Simulation summary

WC run on K2NaLiZn2Se4 (C222) finished: volume per atom = 23.9 Å^3/atom
DFT-PBEsol run on barium magnesium antimonide BaMg2Sb2 (I4/mmm) finished: calculated bandgap energy = 0.22 eV
DFT-PBEsol run on barium strontium gold arsenide BaSrAuAs (F-43m) finished: K0 = 45 GPa
DFT-r2SCAN run on Rb3K3TeS2Se3 (R3), -1.5% uniaxial strain along [1-100] finished: E_strain = 0.566 meV atom⁻¹, tension-positive uniaxial stress = -0.319 GPa
DFT-PBEsol run on Zr-Pd-Ag-In compound Zr2PdAg3In2 (P-4m2) finished: elastic tensor component C33 = 139.4 GPa, elastic tensor component C44 = 73.17 GPa, Hill-averaged Poisson ratio = 0.386, vL (polycrystal) = 4.254 km s⁻¹, aggregate shear-wave velocity VS = 1.835 km s⁻¹, ΘD (elastic) = 233.8 K
revPBE0 run on sodium nitrite (Imm2) finished: volume per atom = 14.3 Å^3/atom [lab value: volume = 13.00 Å³/atom (30 K, diffraction)]
DFT-PBEsol run on Mg3PCl3 (Pm) (remark: doubtful) finished: hole effective mass (harmonic mean over directions) = 0.614 m0
DFT-r2SCAN run on sodium tantalum selenide Na3TaSe4 (I-42m) finished: wavenumber of the lowest-lying optical phonon at the Brillouin zone centre (negative if imaginary) = 34.06 1/cm, one-third of the trace of the high-frequency dielectric tensor = 3.594, long-wavelength refractive index n∞ averaged over polarisation directions = 1.896, birefringence (ne − no) = -0.015
GAM run on strontium magnesium thallium chloride SrMgTl2Cl6 (R-3) finished: hole effective mass (harmonic mean over directions) = 4.988 m0, elastic tensor component C11 = 38.25 GPa, elastic tensor component C12 = 26.55 GPa, elastic tensor component C13 = 19.04 GPa, elastic tensor component C33 = 35.51 GPa
r2SCAN+D3(BJ) run on Bi2Cl2I3Br (P1) finished: me* = 0.64 m0
DFT-r2SCAN run on LiCa4B3N6 (Im-3m) finished: ΔHf = -1.34 eV per atom
optB88-vdW run on Ta-Pt-Pd compound Ta2PtPd (Cmmm) (remark: without LO-TO splitting) finished: top zone-centre optical mode = 199 1/cm